First-principles data

ScAsO4 (I41/a) by LDA (remark: without LO-TO splitting) -> top optical phonon 804 cm-1
ZrTe (P4/nmm) by GGA-PBEsol (remark: without LO-TO splitting) -> top optical phonon 186 cm-1
Zr6NiGa2 (P-62m), under an applied pressure of 4 GPa by PET-MAD-S 1.6 (machine-learned potential) (remark: without LO-TO splitting) -> top optical phonon 224 cm-1
Bi3SbSe6 (R3m) by PET-OMAD-S+D3(BJ) (machine-learned potential) (remark: without LO-TO splitting) -> top optical phonon 204 cm-1
Tl3TaS4 (I-43m) by LDA (remark: without LO-TO splitting) -> top optical phonon 429 cm-1
In3AlN3Sb (Pmm2) by HSE (remark: without LO-TO splitting) -> top optical phonon 564 cm-1
K2PbHfTe4 (P2/m), under an applied pressure of 0.5 GPa by HSE (remark: without LO-TO splitting) -> top optical phonon 150 cm-1
Sn3Si3N8 (R-3m) by MACE-MPA-0 (machine-learned potential) (remark: without LO-TO splitting) -> top optical phonon 751 cm-1
TaMoCN (Pmm2) by PET-OMat-S (machine-learned potential) (remark: without LO-TO splitting) -> top optical phonon 675 cm-1
Ge2BiSbSe5 (Cm) by r²SCAN (remark: without LO-TO splitting) -> top optical phonon 209 cm-1
MgVRh2 (P4/mmm) by r²SCAN (remark: without LO-TO splitting) -> top optical phonon 310 cm-1
L1₂-ordered Pd3Ag, biaxial ε∥ = -1.5%, (001) plane by r²SCAN (remark: without LO-TO splitting) -> top optical phonon 216 cm-1
Mg3Hg2ZnS6 (P3m1), with the lattice vectors of Cd3Hg2ZnS6 by r²SCAN (remark: without LO-TO splitting) -> top optical phonon 376 cm-1
CaWO4 (I41/a), shear strain of +1.12% between the [110] and [001] directions by HSE (remark: without LO-TO splitting) -> top optical phonon 949 cm-1; vs expt.: unstrained CaWO4 (I41/a): highest zone-centre phonon 911 cm⁻¹ (room-temperature Raman scattering)
TiPd2 (I4/mmm), -3% uniaxial strain parallel to [001] by PET-MAD-S 1.6 (machine-learned potential) (remark: without LO-TO splitting) -> top optical phonon 222 cm-1
HgZn4SSe4 (R3m) by GGA-PBEsol (remark: without LO-TO splitting) -> top optical phonon 313 cm-1
Al4PAs2Sb (Pmm2) by GGA-PBEsol (remark: without LO-TO splitting) -> top optical phonon 412 cm-1
MgPd2Zn3 (P6/mmm) by HSEsol (remark: without LO-TO splitting) -> top optical phonon 288 cm-1
NiCuPb2 (P-3m1), with the lattice vectors of NiCuSb2 by LDA (remark: without LO-TO splitting) -> top optical phonon 234 cm-1
Ta2O5 (Cmmm), under an applied pressure of 9 GPa by r²SCAN (remark: without LO-TO splitting) -> top optical phonon 920 cm-1
HgPb3S2Se2 (Pmm2) by PET-OMat-S (machine-learned potential) (remark: without LO-TO splitting) -> top optical phonon 196 cm-1
TaMo2 (Cmcm) by PET-OMAD-S (machine-learned potential) (remark: without LO-TO splitting) -> top optical phonon 244 cm-1
YRu2Ga2C (P4/mmm) by GGA-PBEsol (remark: without LO-TO splitting) -> top optical phonon 523 cm-1
InAlP2 (I-42d) by rVV10 (remark: without LO-TO splitting) -> top optical phonon 423 cm-1
Nd2PSb (P4/mmm), with the lattice vectors of La2PSb by MACE-MPA-0 (machine-learned potential) (remark: without LO-TO splitting) -> top optical phonon 137 cm-1
Cs2ZnF5 (P4/mmm), +2% biaxial strain in (001), no Poisson relaxation by MACE-MPA-0 (machine-learned potential) (remark: without LO-TO splitting) -> top optical phonon 436 cm-1
ilmenite-type MgTiO3, -2.4% uniaxial strain parallel to [1-100] by r²SCAN (remark: without LO-TO splitting) -> top optical phonon 728 cm-1; vs expt.: unstrained MgTiO3 (R-3): highest zone-centre phonon 714 cm⁻¹ (powder, 293 K, Raman spectroscopy)
PbBrI (C2/m) by rVV10 (remark: without LO-TO splitting) -> top optical phonon 116 cm-1
ScNb2Mn3 (P4/mmm), under an applied pressure of 4 GPa by r²SCAN (remark: doubtful: the cells may be in different spin or electronic states, so their differences needn't come from the stated change; without LO-TO splitting) -> top optical phonon 231 cm-1
Ba2BeN2 (I4/mmm) by GGA-PBEsol (remark: without LO-TO splitting) -> top optical phonon 1179 cm-1
K2AlGaTe4 (I-42m) by LDA (remark: without LO-TO splitting) -> top optical phonon 314 cm-1
RaMgPH (P3m1) by r2SCAN+D3(BJ) (remark: without LO-TO splitting) -> top optical phonon 1040 cm-1